Calculated properties

TiNa2TeO6 (space group R3, no. 146), (0001) biaxial strain, ε∥ = -2.4%, ε⊥ = 0 by PBEsol => calculated VBM–CBM gap 2.90 eV
ordered Ta0.5Nb0.5Pt (space group C2/m, no. 12) by HSE12s => calculated VBM–CBM gap 0.00 eV
ordered Cs0.5Rb0.5Li2As (space group Pmm2, no. 25) by HSE06 => calculated VBM–CBM gap 1.25 eV
PbMgP2 (space group I-42d, no. 122), same cell size and shape as MgGeP2 by vdW-DF-cx => calculated VBM–CBM gap 0.71 eV
VNbO5 (space group Pmn21, no. 31), (001) biaxial strain, ε∥ = +2.4%, ε⊥ = 0 by DSH => calculated VBM–CBM gap 4.51 eV
Ni2PtCo (space group P4/mmm, no. 123) by SCAN => calculated VBM–CBM gap 0.00 eV
ordered Sn0.5Ge0.5O (space group P4mm, no. 99), -3% (001) biaxial strain by HSE06 => calculated VBM–CBM gap 1.01 eV
ordered Hg0.8Zn0.2S0.8Te0.2 (space group Imm2, no. 44) by BEEF-vdW => calculated VBM–CBM gap 0.00 eV
t-HfO2, under an applied pressure of 5 GPa by WC => calculated VBM–CBM gap 4.59 eV; vs observed: HfO2 (P21/c) at ambient pressure: band gap 5.9 eV
Hf3BC3 (space group P4/mmm, no. 123) by HISS => calculated VBM–CBM gap 0.00 eV
InGaAl2N4 (space group R3m), -2.4% biaxial strain in the (0001) plane by HSE06 => calculated VBM–CBM gap 2.06 eV
Pt2CoAl3 (space group P4/mmm), +1.5% uniaxial strain along [110], other dimensions held by HISS => calculated VBM–CBM gap 0.00 eV